Computed values

- gallium aluminum nitride GaAlN2 (P3m1), biaxial ε∥ = +0.8%, (0001) plane: DFT (r2SCAN) a-axis lattice constant 3.172 Å, unit cell dimension c 15.21 Å, density 4.689 g/cm³, nearest-neighbor distance averaged over all atoms 1.915 Å, shortest Al nearest-neighbour distance 1.894 Å, longest Al bond length in the first coordination shell 1.919 Å
- La2PN (P4/mmm): DFT (PBE) a-axis lattice constant 4.047 Å, unit cell dimension c 5.746 Å, density 5.694 g/cm³, nearest-neighbor distance averaged over all atoms 2.862 Å
- γ-GeTe (Pnma), +1% biaxial strain in the (001) plane: r2SCAN+rVV10 a-axis lattice constant 12.13 Å, lattice parameter b 4.227 Å, unit cell dimension c 4.265 Å, density 6.083 g/cm³, nearest-neighbor distance averaged over all atoms 2.829 Å, shortest Te nearest-neighbour distance 2.829 Å [experiment: unstrained GeTe (R3m): density = 6.2 g/cm³]
- cadmium diarsenide (I4_122): DFT (r2SCAN) a-axis lattice constant 8.052 Å, unit cell dimension c 4.711 Å, density 5.703 g/cm³, nearest-neighbor distance averaged over all atoms 2.537 Å [experiment: a = 7.95, c = 4.67 Å (powder, X-ray diffraction), density = 5.88 g/cm³ (tetragonal)]
- hafnium zirconium oxide Hf2Zr3O10 (I4/mmm): DFT (PBE) a-axis lattice constant 3.606 Å, unit cell dimension c 25.50 Å, density 7.919 g/cm³, nearest-neighbor distance averaged over all atoms 2.205 Å
- ScInN2 (P4/mmm), at 6 GPa: DFT (PBE) a-axis lattice constant 3.223 Å, unit cell dimension c 4.606 Å, density 6.519 g/cm³, nearest-neighbor distance averaged over all atoms 2.279 Å, average of the 6 shortest interatomic distances from the In site 2.287 Å
- Ga2Al2GeO8 (Cm): DFT (PBEsol) a-axis lattice constant 11.96 Å, lattice parameter b 2.969 Å, unit cell dimension c 9.297 Å, density 4.817 g/cm³, nearest-neighbor distance averaged over all atoms 1.829 Å, lattice angle β of the conventional cell 124.6 °
- GeSb2S2Te2 (R3m): rev-vdW-DF2 a-axis lattice constant 4.072 Å, unit cell dimension c 38.41 Å, density 5.738 g/cm³, nearest-neighbor distance averaged over all atoms 2.818 Å
- WMoO6, sheet: DFT (PBE) a-axis lattice constant 3.724 Å, lattice parameter b 3.852 Å, nearest-neighbor distance averaged over all atoms 1.786 Å, geometric thickness (center to center of the outermost atoms) 6.439 Å
- m-zirconium dioxide, biaxial ε∥ = -4.5%, (001) plane: DFT (PBEsol) a-axis lattice constant 4.897 Å, lattice parameter b 4.978 Å, unit cell dimension c 5.510 Å, density 6.155 g/cm³, nearest-neighbor distance averaged over all atoms 2.021 Å, shortest O nearest-neighbour distance 1.987 Å [experiment: ZrO2 (P21/c): a = 5.151, b = 5.212, c = 5.317 Å (high-resolution neutron powder diffraction, on the paper's own axes); unstrained ZrO2 (baddeleyite, P21/c): density = 5.82 g/cm³ (measured specific gravity, natural mineral)]
- hafnium platinum silicide HfPtSi (Pnma), biaxial ε∥ = +1.2%, (001) plane: DFT (PBEsol) a-axis lattice constant 6.603 Å, lattice parameter b 3.911 Å, unit cell dimension c 7.431 Å, density 13.90 g/cm³, nearest-neighbor distance averaged over all atoms 2.547 Å, shortest Hf nearest-neighbour distance 2.725 Å [experiment: HfPtSi (Pnma): a = 6.544, b = 3.88, c = 7.5 Å (X-ray diffraction, on the paper's own axes)]
- Ag2HfMoF12 (Cmmm), at 3 GPa: rev-vdW-DF2 a-axis lattice constant 7.107 Å, lattice parameter b 6.876 Å, unit cell dimension c 9.137 Å, density 5.342 g/cm³, nearest-neighbor distance averaged over all atoms 1.964 Å, shortest Ag nearest-neighbour distance 2.239 Å